Calculated properties

As measured, Ba2TiZrO6 (alloy, Pm-3m) has a band gap of 3.3 eV (diffuse reflectance).
Q: What does LDA give for Ba2TiZrO6 [P4/mmm]?
A: The calculated band gap is 1.8 eV.

Task: estimate the AM05 result for Se substituting for P in Na2CuP [Cmcm] (1 in 8).
Answer: calculated gap between filled and empty levels 0.000 eV

Task: estimate the r2SCAN result for Ta2NbCo8Al [C2/m, No. 12].
Answer: density of states within about 0.4 eV of the Fermi level 0.600 states/eV per atom

Task: estimate the MACE-MPA-0 (machine-learned potential) result for a neutral sulfur vacancy defect (site 5 of 5) in Mg2Zn3S5 [Cm, No. 8] (30-atom cell, from the pure elements).
Answer: formation energy 4.0 eV

Q: What does r2SCAN+rVV10 give for neutral interstitial lithium in NaLiTaNbO6 [R3, No. 146] (40-atom cell)?
A: The calculated widest gap near the Fermi level is 3.220 eV and the calculated gap between filled and empty levels is 0.000 eV.

Q: What does PET-OMat-S (machine-learned potential) give for a neutral S-on-W antisite (site 3 of 3) in TaW3S4Se4 [P3m1] (36-atom cell, from the pure elements) (remark: doubtful: it includes the strain energy of another functional's geometry)?
A: The formation energy is 4.9 eV.

Task: estimate the PBEsol result for a (11-20) film of InGaSb2 (about 9 Å thick, with As for the outermost Sb).
Answer: ionization energy 4.9 eV

Measurements on MgZn3O4 (alloy, P63mc) find a band gap of 3.83 eV (film, optical absorption).
Task: estimate the TPSS result for a neutral oxygen vacancy defect (next to 2 Mg and 4 Zn) in MgZn3O4 [Pm-3m, No. 221] (32-atom cell).
Answer: calculated widest gap near the Fermi level 1.420 eV and calculated gap between filled and empty levels 1.420 eV

Q: What does PBEsol give for nitrogen-site oxygen (site 2 of 2) in β-silicon nitride (6.25% O)?
A: The lattice constant a is 7.580 Å, the lattice constant c is 2.967 Å, the mean distance from the doped site to its 3 nearest neighbours is 1.802 Å and the change in volume per atom is 0.648 %.

Task: estimate the PBEsol result for TaNbC2 [Pmm2, No. 25].
Answer: lattice constant a 2.859 Å, lattice constant b 3.026 Å and lattice constant c 5.242 Å

Task: estimate the PBE result for a neutral In vacancy (site 4 of 4) in In5Ga3N8 [P-4] (32-atom cell).
Answer: mean outward shift of the defect site's first shell of neighbours 0.169 Å and largest shift of a host atom 0.171 Å

Q: What does revPBE+D3(BJ) give for the (001) face of Cu2Zn [Cmcm, No. 63] (3.7 Å film)?
A: The work function is 4.3 eV.